DFT results

| Crystal | Symmetry | Case | Theory | Remark | net magnetization [Bohr magnetons per atom] | observed |
|---|---|---|---|---|---|---|
| MgCd2Mn3Te6 | P4/mmm | at 3 GPa | SCAN | - | 1.20 | - |
| Eu2YNi9Ga6 | P6/mmm | - | PBE+U | - | 0.78 | - |
| Tl2Mn4O9 | C2/m, monoclinic | - | PBE+U | - | 0.81 | - |
| Mo2ReS6 | P3m1, trigonal | at a pressure of 1 GPa | r2SCAN+rVV10 | doubtful | 0.11 | - |
| ReWS2Se2 | P-6m2, hexagonal | - | PBE+D3(BJ) | - | 0.08 | - |
| SrMnOTe | Cmcm, orthorhombic | - | r²SCAN | - | 0.97 | - |
| Pb2RuSnO6 | P4/mmm | - | LDA | - | 0.10 | - |
| Ba2TiVO6 | P4/mmm, tetragonal | +3% uniaxial deformation along [001] | r²SCAN | - | 0.10 | - |
| CoAg2Al | P3m1, trigonal | +1.5% uniaxial deformation along [11-20] | PW91 | - | 0.26 | - |
| BaCuF4 | Cmc21, orthorhombic | +3% equibiaxial strain in (001) | PBE | - | 0.17 | - |
| Co2NiCu | R3m, rhombohedral | (10-10) biaxial strain, ε∥ = +2.4%, ε⊥ = 0 | AM05 | - | 0.93 | - |
| CuCrP2O7 | C2, monoclinic | - | PBE+U | - | 0.27 | - |
| La2MnAlO6 | P4/mmm, tetragonal | - | PBEsol | doubtful | 0.35 | - |
| Li2Mn3TaO8 | R-3m, rhombohedral | - | PBE+U | - | 0.00 | - |
| K4MnPtF12 | R-3m, rhombohedral | - | r²SCAN | - | 0.17 | - |
| NbMn3P4O16 | Pm, monoclinic | - | r²SCAN | - | 0.58 | - |
| Fe3IrNi2B6 | Amm2, orthorhombic | - | PBE | - | 0.22 | - |
| SmSbTe | P4/nmm, tetragonal | +1.5% shear deformation between [110] and [001] | PBEsol | - | 1.78 | - |
| MnFeP2S6 | - | sheet | PBEsol | - | 0.83 | - |
| Hf3Co3Ge2Si | P21/m, monoclinic | - | PBE | - | 0.03 | - |
| BaFe2F8 | I422, tetragonal | - | PBE+U | - | 0.00 | - |
| ScNi5Al7 | Imm2, orthorhombic | - | PBE | - | 0.00 | - |
| Na2Mn3O4 | C2/c | - | r²SCAN | - | 0.00 | - |
| cubic perovskite SrRuO3 | - | - | LDA | - | 0.16 | SrRuO3 (orthorhombic distorted perovskite (GdFeO3 type), Pnma): saturation moment per atom 0.28 μB (high-field magnetization) |
| CuGaO2 | P3m1, trigonal | - | revPBE | - | 0.01 | - |
| FeSe | Cmme, orthorhombic | +1% equibiaxial strain in (001) | rev-vdW-DF2 | - | 0.00 | - |
| Cr2SeTe | P4mm | +2.4% uniaxial strain along [100], other dimensions held | LDA | - | 0.15 | - |
| H4FePtO4 | P2/m, monoclinic | fixed H4FeNiO4 cell | HSE06 | - | 0.20 | - |
| NiCl2 | Fm-3m | - | LDA | - | 0.67 | - |
| GdTiFe11 | Imm2 | - | PBE+U | - | 1.10 | GdTiFe11 (ThMn12 type, I4/mmm): saturation moment per atom 0.962 μB (293 K) |
| Co3Ag | Pmmm | on the lattice of Co3Pd | PW91 | - | 1.25 | - |
| Cr2V4O13 | Fmmm, orthorhombic | - | r²SCAN | - | 0.32 | - |